Calculated properties

When RuGe (B20 cubic, P213) is measured, the band gap is 0.15 eV (ceramic, electrical resistivity). Within HSE06, RuGe (#221) is found to have a computed E_gap of 0.00 eV.

Within r²SCAN+rVV10, Sn3ZrS8 (#166) (in the ZrSn3Se8 lattice) is found to have a computed E_gap of 0.81 eV.

Sc2InN3 (P-3m1) (at 2 GPa) was studied in evGW0@PBEsol, where its computed E_gap equals 2.28 eV.

Nb4N5 (#87) (+0.75% strain applied along the [100] axis) was studied in LDA, where its computed E_gap equals 0.00 eV.